Calculated properties

tetragonal CHf$_3$N$_4$Zr$_2$ (110) (space group #139), 9.1 Å film
functional: HSE06
WF: 2.02 eV

rhombohedral Be$_{17}$Ta$_2$ (space group #166)
functional: BEEF-vdW
DOS within ~0.4 eV of E$_F$: 0.175 states/eV per atom

Ir2Cu3Al5 (space group C2/m), neutral Ir interstitial, 30-atom cell
functional: HISS
DOS within ~0.4 eV of E$_F$: 0.252 states/eV per atom

WPt5 (space group R32)
functional: EAM (force field)
mean atomic volume: 15.7 Å^3/atom

hexagonal Al$_5$Co$_2$ (space group #194), nickel-for-cobalt substitution ($\mathrm{Ni_{Co}}$) (6-fold site), 1 in 8
functional: r2SCAN
lattice constant a: 7.628 Å
cell length c: 7.501 Å
average distance from the dopant site to its 6 nearest neighbors: 2.339 Å
ΔV$_{atom}$/V$_{atom}$: 0.131 %

tetragonal Sc$_4$Y (110) (space group #87), 5.2 Å film
functional: WC
DOS within ~0.2 eV of E$_F$: 2.644 states/eV per atom

Ni4Au3 (space group I4/mmm), (101) surface, 8.2 Å film
functional: r2SCAN
average nearest-neighbor distance: 2.457 Å
slab thickness d between the centres of the outermost atoms: 7.222 Å
separation of the closest pair of atoms: 2.326 Å

rhombohedral AsLaNZn (11$\bar{2}$0) (space group #160), 5.9 Å film
functional: mBEEF
WF: 4.04 eV

Ge$_2$NaO$_6$Sc pyroxene
functional: r2SCAN
mean atomic volume: 12.4 Å^3/atom
experimental value: volume 12.38 Å³/atom (293 K, diffraction)

alpha-KTe, rubidium dopant on a potassium site (site 1 of 2), 1 in 18
functional: HSE06
substitution energy: 0.03 eV

BaMgAgGe2 (space group I-4m2)
functional: PBEsol+D3(BJ)
DOS within ~0.4 eV of E$_F$: 0.283 states/eV per atom

hexagonal KO$_2$Y (11$\bar{2}$0) (space group #194), 8.6 Å film
functional: TM
remark: doubtful: it includes the strain energy of another functional's geometry
surface energy per unit area: 1.27 J m-2